1T-titanium dibromide was studied in rev-vdW-DF2, where its V/N equals 24.4 Å³ per atom.
LaBN2 (R-3m) was studied in PBE, where its V/N equals 16.9 Å³ per atom. Measurements on LaBN2 (P-1) find a volume of 12.64 Å³/atom (diffraction).
Within r2SCAN, BaVS3 (barium vanadium sulfide) (F222, #22) is found to have a V/N of 23.5 Å³ per atom. When BaVS3 (P63/mmc) is measured, the volume is 22.06 Å³/atom (diffraction).
Within r2SCAN, BaZnSi (P6_3/mmc, #194) is found to have a V/N of 26.9 Å³ per atom. As measured, BaZnSi (P63/mmc) has a volume of 26.90 Å³/atom (diffraction).
Within r2SCAN, Na3BO3 (sodium orthoborate) (Imm2, #44) is found to have a V/N of 12.3 Å³ per atom. When Na3BO3 (P21/c) is measured, the volume is 12.18 Å³/atom (diffraction).
CaRu2 (P6_3/mmc, #194) was studied in PBEsol, where its V/N equals 17.1 Å³ per atom.
Within r2SCAN, PdCrO4 (Cmcm, #63) is found to have a V/N of 12.9 Å³ per atom.
CsTmO2 (P6_3/mmc, #194) was studied in r2SCAN, where its V/N equals 17.8 Å³ per atom.
Within r²SCAN+rVV10, Cs2SnI3Br3 (R3m, #160) is found to have a V/N of 39.7 Å³ per atom.
Within r2SCAN, BaMgSi (P2_1/m, #11) is found to have a V/N of 28.5 Å³ per atom. When BaMgSi (P4/nmm) is measured, the volume is 27.88 Å³/atom (diffraction).
Within r2SCAN, (H3O)CoCl3 (R3c, #161) is found to have a V/N of 13.9 Å³ per atom.
TbH2Br (R-3m, #166) was studied in r²SCAN+rVV10, where its V/N equals 15.7 Å³ per atom.
MnFeGaO4 (Cm, #8) was studied in r²SCAN+U, where its V/N equals 10.9 Å³ per atom.
Ti3Ni4 (R-3, #148) was studied in r2SCAN, where its V/N equals 12.8 Å³ per atom. When it is measured, the volume is 13.03 Å³/atom (293 K, diffraction).
SrPb (Cmcm, #63) was studied in r2SCAN, where its V/N equals 36.5 Å³ per atom. As measured, it has a volume of 35.66 Å³/atom (diffraction).
Li2HgCl4 (I-4, #82) was studied in HSEsol, where its V/N equals 24.6 Å³ per atom.